- VTi₃O₈ in Cmmm, no. 65, started as Cmmm (form 1): PBE (remark: doubtful) density of states within about 0.4 eV of the Fermi energy 0.285 states/eV per atom, spin polarisation of the electronic states near the Fermi level 87.35 %
- FeYS₃ in Pm-3m, no. 221: r2SCAN calculated band gap 0.00 eV
- α-trisilicon tetranitride, -1.5% biaxial strain in the (0001) plane: HSE06 calculated band gap 6.38 eV [experiment: unstrained Si3N4 (P31c): optical gap = 5.6 eV (powder, diffuse reflectance edge)]
- Ti₃Hg in Pm-3m, no. 221: PET-OMAD-S (machine-learned potential) bulk modulus 120 GPa
- PdZrSe₄ in P2/m, no. 10, +1.2% uniaxial strain along [001]: rev-vdW-DF2 atomic volume 22.7 Å³ per atom
- rutile VO2 in P42/mnm: PBE atomic volume 9.9 Å³ per atom [experiment: volume = 9.77 Å³/atom (diffraction)]
- Ge₂Si₃O₁₀ in C2, no. 5, +1% biaxial strain in the (001) plane: rigid-ion Morse (force field) strain-induced change in total energy 2.141 meV atom⁻¹, mean in-plane normal stress in the tension-positive convention 1.427 GPa
- Fe2Co3Ni3 in P-4m2: PBEsol lattice parameter a 3.504 Å, unit-cell edge length c 6.883 Å, theoretical density 9.126 g cm⁻³, average nearest-neighbor distance 2.449 Å, d_min(Co–first shell) 2.448 Å, longest Co–neighbour distance in the first coordination sphere 2.478 Å